| Formula | Space group | expt. | Method | Result |
|---|---|---|---|---|
| rubidium indium gallium hydride (Rb$_2$InGaH$_4$) | #38 | - | r²SCAN | crystal density 3.406 g/cm³; mean distance to the closest neighbouring atom 2.025 Å; cell length a 4.844 Å; b 5.751 Å; unit-cell parameter c 12.58 Å; mean bond length between the Rb site and its 6 nearest neighbours 2.915 Å |
| LaMn2Si2 | I4/mmm | ordered moment = 2.4 μB (for Mn, 2 K, neutron diffraction) | HSE | mean density of states in a window of roughly ±0.2 eV centred on E$_F$ 0.262 states/eV per atom; DOS spin polarization near E$_F$ -35.04 %; largest atomic spin magnetic moment 4.217 Bohr magnetons |